How well do first-principles methods describe BaGa2H2 (P-3m1)?

Lattice constant c
- calculated, DFT (PBEsol): 4.779 Å
- calculated, r2SCAN meta-GGA: 4.958 Å
- calculated, DFT (PBE): 4.937 Å
- lab: 4.899 Å

Volume
- calculated, DFT (PBE): 17.97 Å³/atom
- calculated, PBEsol+D3(BJ): 15.89 Å³/atom
- calculated, vdW-DF-cx: 17.11 Å³/atom
- calculated, SCAN: 17.61 Å³/atom
- calculated, HSE06 hybrid DFT: 17.49 Å³/atom
- calculated, r²SCAN+D3: 17.15 Å³/atom
- calculated, HSEsol: 16.77 Å³/atom
- calculated, r²SCAN+rVV10: 17.18 Å³/atom
- calculated, mBEEF: 18.1 Å³/atom
- calculated, r2SCAN meta-GGA: 17.5 Å³/atom
- calculated, DFT (PBEsol): 16.64 Å³/atom
- calculated, PET-MAD-S 1.6 (machine-learned potential): 17.51 Å³/atom
- calculated, PET-OMat-S (machine-learned potential): 17.94 Å³/atom
- calculated, PET-OMAD-S (machine-learned potential): 16.78 Å³/atom
- lab: 17.40 Å³/atom (diffraction)

Lattice constant a
- calculated, DFT (PBEsol): 4.483 Å
- calculated, r2SCAN meta-GGA: 4.514 Å
- calculated, DFT (PBE): 4.553 Å
- lab: 4.529 Å